SrAg (Pnma): theory against experiment

Volume. Calculations give 31.6 Å³/atom with DFT-r2SCAN and 30.92 Å³/atom with r2SCAN+rVV10. Measurements give 31.59 Å³/atom (diffraction).